First-principles data

crystal, space group, case, method, remark, result, measured
TiSiO4 (titanium orthosilicate), No. 65, uniaxial strain ε = +0.8% along [100], DFT-PBE, without LO-TO splitting, maximum zone-center phonon frequency (no LO-TO splitting) 822 1/cm, -
bismuth ruthenium iron oxide (Bi2RuFeO6), No. 146, +1% biaxial (0001) strain at constant perpendicular cell length, DFT-PBEsol, -, mean distance to the closest neighbouring atom 2.081 Å; min. Fe–1NN distance 1.985 Å; distance from Fe to its farthest first-shell neighbor 2.132 Å, -
yttrium indium gallium nitride (Y2InGa3N6), No. 157, -, HSE06@PBE, -, computed bandgap 2.09 eV, -
MgScSe2I, No. 119, -, DFT-PBEsol, without LO-TO splitting, maximum zone-center phonon frequency (no LO-TO splitting) 295 1/cm, -
titanium tantalum carbide (TiTaC), No. 160, -, DFT-PBEsol, -, V/N 13.3 Å³ per atom, -
Hf2Zn, I4/mmm, -, DFT-PBE, -, bulk modulus B0 110 GPa, -
ScInAl2O6, R3, -, mBJ, -, orientationally averaged effective hole mass (harmonic average) 2.946 mₑ, -
ScAuGe, P4222, -, PET-OMat-S (machine-learned potential), -, V/N 21.9 Å³ per atom, ScAuGe (P63mc): volume = 18.34 Å³/atom (diffraction)
eskolaite (chromium sesquioxide), -, under an applied pressure of 2.5 GPa, DFT-PBE, -, magnetic moment per atom 0.00 Bohr magnetons per atom, -
Fe2SiO5, No. 36, -, PBE+U, -, V/N 10.8 Å³ per atom, -
HfSSe, Pm, -1% biaxial strain in the (001) plane, MACE-MPA-0+D3(BJ) (machine-learned potential), -, V/N 22.3 Å³ per atom, -
barium silver sulfide (BaAg2S2), No. 164, -, DFT-PBEsol, -, unit-cell parameter a 4.313 Å; lattice parameter c 7.142 Å; mass per unit volume 6.021 g/cc; mean distance to the closest neighbouring atom 2.714 Å, "a = 4.386, c = 7.194 Å (X-ray diffraction)"
Cs2GeF6, Fm-3m, -, LAK, doubtful: it includes the strain energy of another functional's geometry, ΔEf -3.08 eV per atom, -
molybdenum tungsten oxide (MoWO5), No. 107, -, rev-vdW-DF2, -, computed bandgap 0.00 eV, -
Y2O3, P-3m1, on the lattice of La2O3, PBE+D3(BJ)-ATM, without LO-TO splitting, maximum zone-center phonon frequency (no LO-TO splitting) 412 1/cm, "unstrained Y2O3 (Ia-3): highest zone-centre phonon = 592 cm⁻¹ (powder, Raman)"
In6CS, No. 187, -, DFT-PBE, -, density of states within about 0.2 eV of the Fermi energy 0.570 states/eV per atom, -
Mo2S3Se, P3m1, -0.5% uniaxial strain along [11-20], PBE+D3(BJ), -, lowest optical-branch frequency at the BZ center (negative for an imaginary mode) 34.68 1/cm; average high-frequency dielectric constant 13.26; long-wavelength refractive index n∞ averaged over polarisation directions 3.641, -
rubidium potassium calcium fluoride (RbKCa2F6), No. 225, -, HSE06@PBE, -, computed bandgap 8.56 eV, -
Ge2SSe, No. 31, -, DFT (LDA), -, computed direct band gap 0.993 eV, "Ge2SSe (alloy, Pnma): smallest direct gap = 1.38 eV (polarised absorption and photoreflectance)"
δ-hafnium(III) nitride, -, -, DFT-PBE, -, density of states within about 0.2 eV of the Fermi energy 0.307 states/eV per atom; mean Fermi speed 10.73 10⁵ m/s; arithmetic mean of the Voigt and Reuss shear moduli 162.6 GPa; Young's modulus E in the Hill approximation 406.3 GPa; elastic tensor component C11 586.2 GPa; elastic tensor component C12 112.5 GPa, "shear modulus = 174 GPa (rock salt), Young's modulus = 420 GPa (ceramic, 298 K, stoichiometric, porosity unknown), C11 = 679 GPa (295 K, neutron scattering), C12 = 119 GPa (rock salt)"
CoCdO3, R-3, -, DFT-PBE, -, magnetic moment per atom 0.20 Bohr magnetons per atom, -
In3GaTeSe3, Pm, "-2.25% biaxial strain in the (001) plane, other dimensions held", r2SCAN+D3(BJ), -, computed bandgap 0.98 eV, -
Na2Mg2SiSe, No. 25, -, PW91, -, computed bandgap 0.00 eV, -
Mg2AuAg intermetallic, No. 225, "(111) biaxial strain, ε = -3%", EAM (force field), -, energy difference ΔE with respect to the unstrained lattice 21.11 meV atom⁻¹; average of the two in-plane principal stresses (tension taken as positive) -6.040 GPa, -